1. Ca4In2Te5 in P-3m1: r²SCAN calculated minimum direct band gap 1.71 eV
2. K2TiO2(O2) in C2221: HSE calculated minimum direct band gap 4.50 eV, mass density 3.04 g cm⁻³, energy relative to the most stable decomposition products 59 meV/atom
3. Cd(NH3)2F2 in C2/m: r²SCAN+D4 calculated minimum direct band gap 5.11 eV
4. Li3GdN2 in Ia-3: HSE calculated minimum direct band gap 3.27 eV, calculated band gap with SOC 3.01 eV
5. Sr11As6O2 in P-4m2: HSE calculated minimum direct band gap 1.51 eV
6. Lu3NbO7 in P1: HSE calculated minimum direct band gap 4.53 eV; vs experiment: Lu3NbO7 (alloy, Fm-3m): band gap = 3.8 eV (absorption edge in optical transmission)
7. silicon dioxide in P2/c: HSE calculated minimum direct band gap 7.63 eV; vs experiment: SiO2 (P42/mnm): optical gap = 8.75 eV (single crystal, 290 K, optical absorption threshold)
8. Cd(NH3)F2 in R3m: HSE calculated minimum direct band gap 5.08 eV
9. Hf2GeO6 in C2/c: PBE0 calculated minimum direct band gap 6.48 eV, mass density 8.95 g cm⁻³, energy relative to the most stable decomposition products 36 meV/atom
10. hafnium titanate in R3: HSE calculated minimum direct band gap 4.29 eV
11. Rb2TlPt3Ir3B7N7Te12 in P3: HSE calculated minimum direct band gap 0.44 eV
12. MgHfI3Cl3 in R3: r²SCAN+rVV10 calculated minimum direct band gap 2.48 eV
13. HgBe4Te5 in I-4: HSE calculated minimum direct band gap 2.98 eV, calculated band gap with SOC 2.24 eV
14. Ag2Ta4O11 in C2/c: r²SCAN calculated minimum direct band gap 2.51 eV, calculated band gap with SOC 2.13 eV; vs experiment: Ag2Ta4O11 (R-3c): band gap = 3.9 eV (powder)
15. Si3AsP2 in C2/m: HSE calculated minimum direct band gap 2.28 eV, calculated band gap with SOC 2.15 eV, mass density 2.53 g cm⁻³, energy relative to the most stable decomposition products 7 meV/atom
16. Cu2ZnGeTe4 in I-4: HSE calculated minimum direct band gap 0.76 eV, calculated band gap with SOC 0.33 eV
17. KAlOS in Cmce: HSE calculated minimum direct band gap 4.49 eV
18. diantimony pentoxide in C2/m: HSE calculated minimum direct band gap 2.26 eV, calculated band gap with SOC 2.27 eV, mass density 6.38 g cm⁻³, energy relative to the most stable decomposition products 14 meV/atom; vs experiment: Sb2O5 (C2/c): density = 6.7 g/cm³; Sb2O5 (phase not stated): band gap = 3.0 eV (anodic passive film on the metal)
19. Ca4Mg5V6O24 in I4122: HSE calculated minimum direct band gap 4.92 eV, mass density 3.41 g cm⁻³, energy relative to the most stable decomposition products 15 meV/atom
20. chalcopyrite zinc silicon diarsenide in I-42d: HSE calculated minimum direct band gap 1.77 eV; vs experiment: smallest direct gap = 2.12 eV (chalcopyrite, 300 K, A transition, pseudodirect material)
21. cubic barium manganese trioxide: HSE calculated minimum direct band gap 1.65 eV, mass density 6.81 g cm⁻³, energy relative to the most stable decomposition products 174 meV/atom; vs experiment: BaMnO3 (β, hexagonal, P63/mmc): density = 6.11 g/cm³ (X-ray density)
22. Al8CO4N4 in P3: HSE calculated minimum direct band gap 4.82 eV
23. RuAsP in Pmn21: HSE calculated minimum direct band gap 1.68 eV, calculated band gap with SOC 0.99 eV; vs experiment: RuAsP (phase not stated): band gap = 0.8 eV
24. HgHfO3 in P21/m: HSE calculated minimum direct band gap 3.87 eV, mass density 9.09 g cm⁻³, energy relative to the most stable decomposition products 124 meV/atom